Simulation summary

Within optB88-vdW, Ru4Zr2NbGe2Si2 (Immm, no. 71) is found to have a density of states within about 0.4 eV of the Fermi energy of 0.573 states/eV per atom.
RuPdCaGe2 (I-4m2, no. 119) was studied in r2SCAN, where its density of states within about 0.2 eV of the Fermi energy equals 0.320 states/eV per atom.
Within MACE-MPA-0 (machine-learned potential), ordered TaPtGe0.5Si0.5 (Pmc21, no. 26) is found to have a ΔEf of -0.59 eV per atom.
Within PET-OMat-S (machine-learned potential), Li2Si3O7 (Pbcm, no. 57) (uniaxial [100] strain of +0.8%) is found to have a strain energy of 0.203 meV atom⁻¹ and a uniaxial normal stress (compression negative) of 0.671 GPa.
ordered Ti0.25Zr0.75S0.25Se1.75 (P3m1, no. 156) (biaxial ε∥ = +1.2%, (0001) plane) was studied in r²SCAN+D3(BJ), where its mean atomic volume equals 24.7 A^3/atom.
H2Cd2O3 (P-3m1, no. 164) was studied in rev-vdW-DF2, where its mean atomic volume equals 11.3 A^3/atom.
AuCrSc2C (Cmmm, no. 65) (UUD spin structure) was studied in PBEsol (remark: doubtful), where its magnetic moment equals 0.10 μB/atom.
Within PBEsol, Fe2CdO4 (Imma, no. 74) (remark: without LO-TO splitting) is found to have a highest-frequency Γ mode without LO–TO splitting of 573 cm^-1. When Fe2CdO4 (Fd-3m) is measured, the highest zone-centre phonon is 644 cm⁻¹ (powder, Raman).
Within r2SCAN, Pb2HgZnSe4 (Pmmm) is found to have a mean atomic volume of 25.6 A^3/atom.
Within PBEsol, TaW2Mo5 (P4/mmm) is found to have a ΔEf of -0.08 eV per atom.
Within rev-vdW-DF2, TaS2 (R-3m, no. 166) is found to have a mean atomic volume of 19.3 A^3/atom. In experiments on TaS2 (Fmm2), the volume is 35.06 Å³/atom (diffraction).
Within PBEsol, AgLi2P (Cmcm, no. 63) is found to have a mean atomic volume of 16.2 A^3/atom.
Co3Mn (P63/mmc, no. 194) (+2% biaxial (0001) strain at constant perpendicular cell length) was studied in PBEsol, where its mean NN distance equals 2.414 Å, its minimum first-shell coordination distance d_min of Mn equals 2.414 Å and its d_max from Mn to its first coordination shell equals 2.481 Å.
Hf3Sn (Pm-3m) was studied in vdW-DF-C09, where its density of states within about 0.2 eV of the Fermi energy equals 0.995 states/eV per atom and its average vF equals 3.180 10⁵ m/s.
Within HSE06, ordered CsAlSe1.5S0.5 (Pm, no. 6) is found to have a photon energy at which the absorption coefficient reaches 10 μm⁻¹ of 4.880 eV, a R at 589 nm of 11.47 %, an optical constant n at 589 nm of 2.024, an optical constant k at λ = 589 nm of 0.000, an optical constant n at 193 nm of 2.681 and an optical constant k at λ = 193 nm of 1.305.
MgSr2BaP2O (I4mm, no. 107) was studied in PBEsol, where its mean atomic volume equals 24.8 A^3/atom.
Within optPBE-vdW, RuPt3Al4 (P4/mmm) is found to have a density of states within about 0.2 eV of the Fermi energy of 0.293 states/eV per atom.
Within PBEsol, NpBr4 (I41/amd) (+0.75% biaxial strain in the (100) plane) is found to have a length of lattice vector c of 7.973 Å, a density of 6.133 g/cm^3, a mean NN distance of 2.774 Å, a minimum first-shell coordination distance d_min of Np of 2.768 Å, a d_max from Np to its first coordination shell of 3.020 Å and a perpendicular strain ε⊥ along the (100) normal of -0.195 %.
Within mTASK, WFeIr2 (P4/mmm) (on the lattice of NbFeIr2) is found to have a density of states within about 0.2 eV of the Fermi energy of 0.401 states/eV per atom, an average vF of 5.494 10⁵ m/s, a spin polarization near the Fermi level of -30.32 % and a largest atomic spin magnetic moment of 2.959 Bohr magnetons.
Within HSE06, AuCu3AgDy (R3m, no. 160) is found to have a calculated band gap Eg of 0.00 eV.
Within r2SCAN, Ga3Zr2 (Cmcm, no. 63) is found to have a B0 of 118 GPa.
AlYBaO4 (Imma, no. 74) was studied in SevenNet-0 (machine-learned potential), where its softest optical mode frequency at q = 0 (negative if unstable) equals 58.48 cm^-1.
Cd3Se2Te (P31m) was studied in r2SCAN, where its lattice parameter along the a axis equals 7.688 Å, its length of lattice vector c equals 7.256 Å, its density equals 5.569 g/cm^3 and its mean NN distance equals 2.685 Å.
Within MACE-MPA-0+D3(BJ) (machine-learned potential), Sc3CuSiS7 (P63) (+2.25% shear strain between [1-100] and [11-20]) is found to have a strain energy of 1.097 meV atom⁻¹ and a τ_shear of 0.877 GPa.
rutile TaO2 (P42/mnm) (-1.2% biaxial strain in the (110) plane) was studied in r2SCAN, where its mean atomic volume equals 11.5 A^3/atom. Measurements on unstrained TaO2 (I41/a) find a volume of 11.31 Å³/atom (diffraction).
Within PBEsol, MoTiN2 (P63/mmc, no. 194) is found to have a ΔEf of -1.21 eV per atom.
Within r2SCAN, AlPt6Mg5 (Immm, no. 71) is found to have a calculated band gap Eg of 0.00 eV.
Within HSE06, Sc4Sb2PSe (P4/mmm) is found to have a mean atomic volume of 22.4 A^3/atom.
Within HSE06, SrPdAgAsSb (P4/nmm) is found to have a calculated band gap Eg of 0.00 eV.
AlPtV (P63/mmc, no. 194) (spins antiparallel between neighbouring (0001) planes) was studied in optPBE-vdW, where its density of states within about 0.4 eV of the Fermi energy equals 0.866 states/eV per atom and its energy relative to the ferromagnetically initialized configuration equals -92.66 meV per V atom.
Sb2O3 (P-421c, no. 114) was studied in r2SCAN, where its mh* (harmonic average over directions) equals 2.005 m0.
Pd2FeSe2 (Ibam, no. 72) was studied in PBEsol, where its density of states within about 0.2 eV of the Fermi energy equals 0.512 states/eV per atom, its spin polarization near the Fermi level equals -8.68 % and its largest atomic spin magnetic moment equals 0.214 Bohr magnetons.